Co1 Ni1 Os1 Si6 (Imm2); revPBE; calculated E_gap: 0.00 eV
Ir1 Mo3 O8 (R-3), biaxially strained by -2.4% in the (0001) plane, cell otherwise fixed; LDA; calculated E_gap: 0.00 eV
C1 Hf1 O6 Si1 (P1), (100) in-plane biaxial strain of +3%; GW (G0W0@PBE); calculated E_gap: 7.19 eV
tetragonal SiS2 (I-42d); GW (G0W0@LDA); calculated E_gap: 4.10 eV
WMo3Te8 (Imm2); rev-vdW-DF2; calculated E_gap: 0.72 eV
Ge1 N8 Si1 Sn2 Zn4 (P1), (001) in-plane biaxial strain of -1%; PBE0@PBE; calculated E_gap: 3.14 eV
Al1 Ga1 In1 N3 (P3m1); GLLB-SC; calculated E_gap: 1.80 eV
germanous oxide (GeO) (Cmc21), under 1 GPa; PBE; calculated E_gap: 1.70 eV
O8 Ti1 V2 Zr1 (C222); r2SCAN; calculated E_gap: 0.00 eV
Br1 F6 K2 Te1 (Fm-3m), under 4 GPa; PBEsol; calculated E_gap: 0.00 eV
Nb2MoGe2Si4 (Cm); AM05; calculated E_gap: 0.00 eV
Cd3STe2 (I4/mmm); r2SCAN; calculated E_gap: 0.00 eV
zirconium(IV) selenide (ZrSe2), two-dimensional crystal; LAK; calculated E_gap: 1.13 eV
O8 Pb1 Ru3 (Cmmm), biaxially strained by -1.5% in the (001) plane, cell otherwise fixed; LDA; calculated E_gap: 0.00 eV
S1 Se1 Sn2, two-dimensional crystal, uniaxial strain of +2.4% parallel to the shortest primitive vector; SCAN; calculated E_gap: 1.13 eV
In1 N2 Sc1 (P3m1); B3LYP; calculated E_gap: 2.95 eV
sodium bromide (NaBr) (Pm-3m), cell parameters taken from NaCl; HSE06@PBE; calculated E_gap: 4.49 eV; vs measured: unstrained NaBr (Fm-3m): band gap 7.4 eV
Pb2 S1 Se1 (P4mm); LDA (VWN); calculated E_gap: 0.18 eV; vs measured: PbS0.5Se0.5 (alloy, Fm-3m): band gap 0.33 eV (300 K)
Au1 Cl6 Ga1 K2 (Fm-3m); LDA; calculated E_gap: 0.00 eV
3R-gallium monoselenide, (0001) in-plane biaxial strain of +1.6%; vdW-DF; calculated E_gap: 0.27 eV; vs measured: unstrained GaSe (R3m): band gap 2.1 eV (Photoluminescence)
zinc-blende BP (F-43m), +2.4% biaxial strain in the (001) plane; PBE0@PBE; calculated E_gap: 2.14 eV; vs measured: unstrained BP (F-43m): band gap 2.0 eV (298 K)
Hf1 O8 Zr3 (P-4m2); HSE06@PBE; calculated E_gap: 6.17 eV
O9 Pb3 Ti2 Zr1 (Pmm2), (001) in-plane biaxial strain of +0.8%; PBE; calculated E_gap: 2.20 eV
HfZr2TiO8 (Cmm2); PBE0; calculated E_gap: 4.92 eV
Se8 Ta3 Ti1, two-dimensional crystal; PBE; calculated E_gap: 0.00 eV
Hf1 O6 Si1 Sn1 (P2), under 3 GPa; HSE06@PBE; calculated E_gap: 5.34 eV
Cu2Cl3 (R-3c); PBE+D3(BJ); calculated E_gap: 0.00 eV
PaIr3 (Pm-3m), -1.2% biaxial strain in the (001) plane; r2SCAN; calculated E_gap: 0.00 eV
PAsO4 (Pnma), -2.4% biaxial strain in the (001) plane; HSE06@PBE; calculated E_gap: 6.30 eV
Mo4 S3 Se4 Te1 (Pm); HSE06@PBE; calculated E_gap: 1.10 eV
Co1 Si1 Ti2 (F-43m), (001) in-plane biaxial strain of -2%; PBE; calculated E_gap: 0.00 eV
K1 Mg1 N2 Sc1 (P-4m2), uniaxial ε_[001] = +2.4%, ε_⊥ = 0; PBE0+D3(BJ)-ATM; calculated E_gap: 3.10 eV